Calculated properties

PBEsol gives tetragonal Ti<sub>4</sub>NbCo in P4/mmm, no. 123 a magnetic moment of 0.03 μB/atom.
r2SCAN+D3(BJ) predicts that N2IBrCl2 in P-1 has a formation energy referenced to the P-1 phases of NBrCl and NICl of 0.892 meV atom⁻¹.
SCAN+rVV10 predicts that orthorhombic Cs<sub>2</sub>Te in Pnma, no. 62 has a formation enthalpy of -1.20 eV per atom. As measured, Cs2Te (Pnma) has a formation enthalpy of -363 kJ/mol (at 298.15 K, by solution calorimetry).
AM05 predicts that monoclinic LiZrAsO<sub>5</sub> in C2/c, no. 15 has a formation enthalpy of -2.18 eV per atom.
HLE16 gives MgZn2Se3 in P3m1 a hole eff. mass (directional harmonic avg.) of 0.519 m0.
LAK predicts that orthorhombic ordered Ga<sub>0.75</sub>Al<sub>0.25</sub>P<sub>0.25</sub>As<sub>0.75</sub> in Amm2, no. 38 has a cell volume per atom of 23.1 Å^3/atom.
PET-OMat-S (machine-learned potential) gives tetragonal ZrCrAu<sub>8</sub> in P4/m, no. 83 (keeping the ZrTiAu<sub>8</sub> lattice) a lowest zone-center optical phonon frequency (negative if imaginary) of 54.06 cm^-1.
r2SCAN predicts that tetragonal CuAu<sub>2</sub>Zn in I-4m2, no. 119 has a formation enthalpy of -0.14 eV per atom.
GFN1-xTB (tight binding) predicts that trigonal B<sub>4</sub>N<sub>2</sub>PAs in P3m1, no. 156 (P = 12 GPa) has a lowest zone-center optical phonon frequency (negative if imaginary) of 129.1 cm^-1.
r2SCAN gives tetragonal HfIr<sub>2</sub>Ga in I4/mmm, no. 139 a ρ<sub>0λ</sub> within the basal plane of 79.22 10⁻¹⁶ Ω m² and a ρλ along the c-axis of 5.819 10⁻¹⁶ Ω m².
r2SCAN gives InSbO3 in R3m (at 6 GPa) a relative volume change of -6.565 %.
r2SCAN0 gives monoclinic ordered LuAgSe<sub>1.5</sub>S<sub>0.5</sub> in Cm, no. 8 (P = 2 GPa) a theoretical band-gap energy of 3.56 eV.
HSE06 predicts that CsRbKSb in F-43m has a theoretical band-gap energy of 1.45 eV.
PBEsol predicts that triclinic NbOIBr in P1, no. 1 (remark: doubtful: it includes the strain energy of another functional's geometry) has a formation enthalpy of -1.59 eV per atom.
rVV10 predicts that monoclinic As<sub>2</sub>Se<sub>3</sub> in C2/m, no. 12 ([010] axis strained by -1.5%, remaining dimensions unchanged) has a lowest zone-center optical phonon frequency (negative if imaginary) of 46.29 cm^-1.
SevenNet-l3i5 (machine-learned potential) predicts that Zn2AlNO2 in Cmc21 (remark: without LO-TO splitting) has a highest-frequency Γ mode without LO–TO splitting of 765 cm^-1.
rVV10 gives trigonal In<sub>4</sub>Sb<sub>2</sub>S<sub>3</sub> in P-3m1, no. 164 a lowest zone-center optical phonon frequency (negative if imaginary) of 19.61 cm^-1.
r2SCAN gives tetragonal SrMgSi in P4<sub>2</sub>/mmc, no. 131 a density ρ of 2.583 g/cc, a mean nearest-neighbor separation of 3.081 Å, a unit-cell edge length a of 5.028 Å, a cell length c of 7.121 Å and an average nearest-neighbor distance at the 4-coordinate Mg site of 3.081 Å.
GFN1-xTB (tight binding) gives cubic Pd<sub>7</sub>Cd in Fm-3m, no. 225 (+1.2% uniaxial strain parallel to [110]) a lowest zone-center optical phonon frequency (negative if imaginary) of 64.75 cm^-1.
r2SCAN gives CaRhCoP2 in I-4m2 (remark: without LO-TO splitting) a highest-frequency Γ mode without LO–TO splitting of 359 cm^-1.
HSE12s gives triclinic Ga<sub>6</sub>N<sub>2</sub>P<sub>2</sub>SbAs in P1, no. 1 a theoretical band-gap energy of 0.00 eV.
r2SCAN+D3(BJ) gives trigonal SiP in P-3m1, no. 164 (biaxially strained by +1% in the (0001) plane) a theoretical direct band gap of 2.017 eV. In experiments on unstrained SiP (Cmc21), the band gap is 1.71 eV.
AM05 predicts that cubic Sr<sub>2</sub>Ge in Fm-3m, no. 225 (-0.5% uniaxial strain parallel to [111]) has a ΔE vs. the undeformed cell of 0.094 meV atom⁻¹ and an axial stress under uniaxial loading (tensile positive) of -0.161 GPa.
PBEsol on HSE06 bands+SOC gives BaInP in P3m1 a spherically averaged electron mobility μ<sub>n</sub> (300 K) of 322.1 cm²/Vs, a μ<sub>e</sub>,ab (300 K) of 265.7 cm²/Vs, a c-axis electron mobility at 300 K of 434.8 cm²/Vs, a direction-averaged hole drift mobility at 300 K of 242.3 cm²/Vs, a basal-plane hole mobility at 300 K of 127.9 cm²/Vs and a c-axis hole mobility at 300 K of 471.3 cm²/Vs.